## WMoSe$_4$ [R3m, no. 160]
DD-RSH-CAM results
calculated lowest direct bandgap: 1.676 eV
lab value: WMoSe4 (alloy, P63/mmc): smallest direct gap 1.56 eV (optical absorption at room temperature)

## rhombohedral BaTiO3 [R3m], +1.5% uniaxial strain along [11-20]
DD-PBE0 results
calculated lowest direct bandgap: 4.117 eV
lab value: unstrained BaTiO3 (tetragonal, P4mm): smallest direct gap 3.05 eV (single crystal, 298 K, from k^2 extrapolation, optical absorption edge)

## zincblende GaN [F$\bar{4}$3m, no. 216], under 6 GPa pressure
r2SCAN results
calculated lowest direct bandgap: 2.315 eV
lab value: GaN (zincblende, F-43m) at ambient pressure: band gap 3.3 eV (0 K, direct)

## Ba$_3$Sc$_4$O$_9$ [R$\bar{3}$m, no. 166]
PBEsol results
calculated lowest direct bandgap: 3.660 eV

## CaCu2SiS4 [I-42m], +0.8% uniaxial strain along [100]
RS-DDH results
calculated lowest direct bandgap: 3.395 eV

## HfNiPb [F$\bar{4}$3m, no. 216]
HSE06 results
calculated lowest direct bandgap: 1.525 eV

## KAgCdSeS [P-1]
PBEsol+D3(BJ) results
remark: doubtful: it relaxed to a cell whose proportions differ from the given one's by over 8%
calculated lowest direct bandgap: 2.045 eV

## Bi$_2$Si$_2$O$_7$ [C2/m, no. 12], under 12 GPa pressure
DSH results
calculated lowest direct bandgap: 4.974 eV

## GeSi$_5$N$_8$ [F$\bar{4}$3m, no. 216]
GFN1-xTB (tight binding) results
calculated lowest direct bandgap: 3.725 eV

## cubic diamond (C), (110) in-plane biaxial strain of -3%
HSE06 results
calculated lowest direct bandgap: 6.577 eV
lab value: unstrained C (diamond, Fd-3m): smallest direct gap 7.3 eV (298 K)

## Mg$_6$SeTe$_5$ [R3, no. 146], biaxially strained by +3% in the (10$\bar{1}$0) plane, cell otherwise fixed
BEEF-vdW results
calculated lowest direct bandgap: 1.970 eV

## bismuthinite (Bi$_2$S$_3$) [Pnma, no. 62], (100) in-plane biaxial strain of +0.75%
rVV10 results
calculated lowest direct bandgap: 1.254 eV
lab value: Bi2S3 (Pnma): smallest direct gap 1.7 eV (electrodeposited film)

## wolframite-type GaTaO$_4$, (001) in-plane biaxial strain of +2.4%
evGW@r2SCAN results
calculated lowest direct bandgap: 6.070 eV

## KTaO$_3$ [R$\bar{3}$, no. 148]
RS-DDH results
calculated lowest direct bandgap: 7.436 eV
lab value: KTaO3 (Pm-3m): smallest direct gap 4.15 eV (295 K, spectroscopic ellipsometry)

## SnO$_2$ [I4/m, no. 87], lattice parameters set to PbO$_2$ values
HSE06 results
calculated lowest direct bandgap: 2.739 eV
lab value: unstrained SnO2 (tetragonal, P42/mnm): band gap 3.6 eV

## GaAlN$_2$ [P3m1, no. 156], (10$\bar{1}$0) in-plane biaxial strain of +2.4%
WC results
calculated lowest direct bandgap: 2.472 eV

## BaZn2P2 [P-3m1]
PBEsol+SOC results
calculated lowest direct bandgap: 0.776 eV

## VPtGa [F$\bar{4}$3m, no. 216], lattice parameters set to TaPtGa values
B1WC results
calculated lowest direct bandgap: 1.178 eV

## Mg$_2$SeI$_2$ [P$\bar{3}$m1, no. 164]
RS-DDH results
calculated lowest direct bandgap: 4.237 eV

## Sc$_3$In$_2$Al$_2$N$_7$ [R$\bar{3}$m, no. 166], (0001) in-plane biaxial strain of +1%
PBEsol results
calculated lowest direct bandgap: 1.201 eV

## Li$_2$InBr$_3$ [P$\bar{4}$m2, no. 115], under 4 GPa pressure
HSE06 results
calculated lowest direct bandgap: 3.835 eV

## MgCdO2 [R-3m], +2% biaxial strain in the (0001) plane, other dimensions held
LDA results
calculated lowest direct bandgap: 1.815 eV

## NaAgGa$_2$S$_2$Te$_2$ [C2, no. 5]
DD-RSH-CAM results
calculated lowest direct bandgap: 2.576 eV

## alpha-NaFeO2-type SrHfN$_2$
PBEsol results
calculated lowest direct bandgap: 0.732 eV

## alpha-cristobalite SiO$_2$ [P4$_1$2$_1$2, no. 92], biaxially strained by +2% in the (100) plane, cell otherwise fixed
LDA results
calculated lowest direct bandgap: 5.974 eV
lab value: unstrained SiO2 (P42/mnm): optical gap 8.75 eV (single crystal, 290 K, optical absorption threshold)

## Mg$_3$ZnO$_4$ [P4/mmm, no. 123], -3% strain applied along the [100] axis
PBEsol results
calculated lowest direct bandgap: 3.481 eV

## HfSe$_3$ [P2$_1$/m, no. 11], +1.5% strain along [010], no Poisson relaxation
HISS results
calculated lowest direct bandgap: 1.811 eV

## KTlO$_2$ [P6$_3$/mmc, no. 194], lattice parameters set to KInO$_2$ values
HSE06 results
calculated lowest direct bandgap: 2.508 eV

## BeCd$_3$S$_4$ [I$\bar{4}$2m, no. 121], lattice parameters set to BeCd$_3$Se$_4$ values
evGW0@PBEsol results
calculated lowest direct bandgap: 2.140 eV

## InGa2AlAs4 [Amm2], -1% uniaxial strain along [100]
HSE06 results
calculated lowest direct bandgap: 1.117 eV
energy difference ΔE with respect to the unstrained lattice: 0.826 meV per atom
uniaxial tensile stress (negative in compression): -1.095 GPa

## Cs$_2$Na$_3$H$_5$ [C2/m, no. 12]
r2SCAN results
calculated lowest direct bandgap: 3.381 eV

## LiY$_2$AuO$_2$Te$_2$ [P$\bar{4}$m2, no. 115], +0.8% strain applied along the [100] axis
GW (G0W0 from HSE06) results
calculated lowest direct bandgap: 2.364 eV